Calculated properties

At the DFT (PBEsol) level, a (10-11) slab of Co2CuSn4 [R-3m, no. 166] (10.5 Å slab) shows an electron work function of 4.39 eV.
According to r2SCAN meta-GGA, a (11-20) film of Zr2WVC4 (about 8 Å thick) has a calculated energy band gap of 0.00 eV.
According to SCAN+rVV10, Ag2GeSe3TeZn [Amm2, no. 38] has a N(E) within ~0.4 eV of E_F of 0.250 states/eV per atom.
According to r2SCAN+SOC, a neutral Hf vacancy (V_Hf) (next to 3 Ge and 10 Hf) in GeHf3 [P1, no. 1] (32-atom supercell) has a N(E) within ~0.4 eV of E_F of 0.828 states/eV per atom.
At the r2SCAN meta-GGA level, Nb substituting for vanadium (Nb_V) (15-fold site) in Si3V5 [P63/mcm, no. 193] (1 out of 20) (remark: doubtful) shows a cell parameter a of 7.098 Å, a c-axis lattice parameter of 4.814 Å, a mean dopant–neighbour distance over the 15 closest atoms of 2.910 Å and a per-atom volume change ΔV/V_0 of 0.715 %.
At the r2SCAN meta-GGA level, a (11-20) slab of PdPt [P-6m2, no. 187] (12.2 Å slab) shows an average nearest-neighbor distance ⟨d_NN⟩ of 2.657 Å, a distance between the top and bottom atomic planes of the slab of 10.99 Å and a closest atom–atom distance of 2.612 Å.
According to r2SCAN meta-GGA, Ge substituting for Si (5-fold site) in La2VIr4Si3 [P-4m2] (1 in 9) has a cell parameter a of 4.174 Å, a c-axis lattice parameter of 10.24 Å, a mean dopant–neighbour distance over the 5 closest atoms of 2.512 Å and a per-atom volume change ΔV/V_0 of 0.567 %.
At the SevenNet-l3i5 (machine-learned potential) level, As4NiPd3Y4 [Pm, no. 6] shows an incompressibility of 106 GPa.
According to DFT (PBEsol), a (110) slab of Fe2GaTi [Fm-3m, no. 225] (4.1 Å slab) (remark: doubtful) has a surface energy of 2.26 J m⁻².
According to r2SCAN meta-GGA, Ge substituting for Al (Ge_Al) in AlInZr6 [Pm-3, no. 200] (1 out of 4) has a cell parameter a of 5.586 Å, a mean dopant–neighbour distance over the 12 closest atoms of 3.099 Å and a per-atom volume change ΔV/V_0 of -0.422 %.
According to DFT (PBEsol), Ba5F2N4Ta [Amm2, no. 38] has a N(E) within ~0.4 eV of E_F of 0.252 states/eV per atom.
At the DFT (PBEsol) level, Hg substituting for Ag in AgAlTe2 [I-42d] (1 in 8) (remark: doubtful) shows a calculated maximum gap around the Fermi energy of 0.712 eV. Measurements on undoped AgAlTe2 (chalcopyrite, I-42d) find a band gap of 2.27 eV (300 K).
At the DFT (PBEsol) level, Al3CoSn2Y3 [P-62m, no. 189] shows an incompressibility of 85 GPa.
According to HSE12, a (110) slab of Br3K [P-1, no. 2] (10.9 Å slab) has a calculated energy band gap of 3.09 eV.
At the r2SCAN meta-GGA level, Cu substituting for Zn (Cu_Zn) in FeO3Zn [R-3, no. 148] (1 out of 8) (remark: doubtful: the cells may be in different spin or electronic states, so their differences needn't come from the stated change) shows a cell parameter a of 5.006 Å, a c-axis lattice parameter of 13.68 Å and a per-atom volume change ΔV/V_0 of -0.452 %.
At the r2SCAN meta-GGA level, AgCa3Pd3Sr [Pmm2, no. 25] shows a density ρ of 5.615 g/cm³, an average nearest-neighbor distance ⟨d_NN⟩ of 3.070 Å, a cell parameter a of 5.108 Å, a length of lattice vector b of 5.126 Å, a c-axis lattice parameter of 7.173 Å and an avg. distance from Pd to its 14 NNs of 3.326 Å.
At the optB86b-vdW level, the (100) surface of SrCuPtGe2 [I-4m2] (12.9 Å film) shows a N(E) within ~0.2 eV of E_F of 0.464 states/eV per atom.
According to DD-PBE0, Bi2OSr4 [P21/m, no. 11] has a calculated maximum gap around the Fermi energy of 0.535 eV and a calculated gap between the highest occupied and lowest unoccupied levels of 0.535 eV.
At the HSE06 hybrid DFT level, a (11-20) slab of PtU [R-3m, no. 166] (7.1 Å slab) shows a calculated energy band gap of 0.00 eV. In the lab, bulk PtU (phase not stated) shows a band gap of 0 eV (a metal, no gap).
At the r2SCAN meta-GGA level, FeHfO9RuSr3 [P3m1, no. 156] (remark: doubtful) shows a N(E) within ~0.4 eV of E_F of 0.307 states/eV per atom, a spin polarization P close to the Fermi level of -17.71 % and a maximum site-projected spin moment of 2.180 μB.
According to HSE12s+SOC, the (100) surface of Sr5Se4Te [I4/m] (9.9 Å film) has an IP of 4.86 eV.
At the r2SCAN meta-GGA level, As2In2ORb2 [C2/m, no. 12] shows a cell parameter a of 13.07 Å, a length of lattice vector b of 4.307 Å and a c-axis lattice parameter of 8.069 Å.
According to evGW0@r2SCAN, KO2Cl [Cmcm] has a calculated maximum gap around the Fermi energy of 6.265 eV and a calculated gap between the highest occupied and lowest unoccupied levels of 6.265 eV.
According to HSE06@PBE, AlGa2N3 [Cmc21, no. 36] has a calculated minimum vertical band gap of 3.995 eV. When AlGa2N3 (alloy, P63mc) is measured, the band gap is 4.09 eV (film, photoluminescence peak).
According to r2SCAN+D3(BJ), Pb substituting for Sn (Pb_Sn) (next to 6 S) in Hf2S7SeSn2 [P3m1, no. 156] (1 out of 6) has a substitution energy of 1.36 eV.
At the PBEsol+U level, AgBaLuS3 [Cmcm, no. 63] shows a CBM effective mass of 0.64 m_e.
At the r2SCAN meta-GGA level, a neutral Hf-on-Zn antisite (Hf_Zn) (site 2 of 2) in CuHf4Zn3 [P4/mmm, no. 123] (32-atom cell, μ_i = μ_i(pure element)) shows a defect formation enthalpy ΔH_f of 1.43 eV.
At the r2SCAN+SOC level, La6PS5 [C2/m, no. 12] (remark: doubtful: it includes the strain energy of another functional's geometry) shows a formation energy from the elements of -2.38 eV/atom.
At the PET-OMat-S (machine-learned potential) level, Al2As3Ga6P4Sb [Cm, no. 8] shows a VRH shear modulus G of 40.63 GPa, a Hill Young's modulus E_H of 100.8 GPa, a largest normal-mode wavenumber at the simulation cell's Brillouin-zone center of 402.8 1/cm, a mixing energy relative to Ga3AlP2Sb2 and Ga3AlP2As2 in the Pm structure of 10.38 meV atom⁻¹, a ν_VRH of 0.240 and a Vickers hardness H_V from an empirical formula of 6.135 GPa.
At the rev-vdW-DF2 level, a (100) slab of HfSiTa [P4/nmm, no. 129] (9.5 Å slab) shows a N(E) within ~0.2 eV of E_F of 0.824 states/eV per atom.
At the ωB97X level, a neutral Sb-on-Ga antisite (Sb_Ga) (site 6 of 7) in As2Ga7Sb5 [Cm, no. 8] (42-atom supercell) (remark: doubtful: the run may have ended in a false, metastable or unconverged electronic or spin state) shows a total magnetization of the cell of 0.442 μB and a maximum site-projected spin moment of 0.049 μB.
At the BEEF-vdW level, Ba3CaSn4Zn4 [C2/m, no. 12] shows a N(E) within ~0.4 eV of E_F of 0.338 states/eV per atom.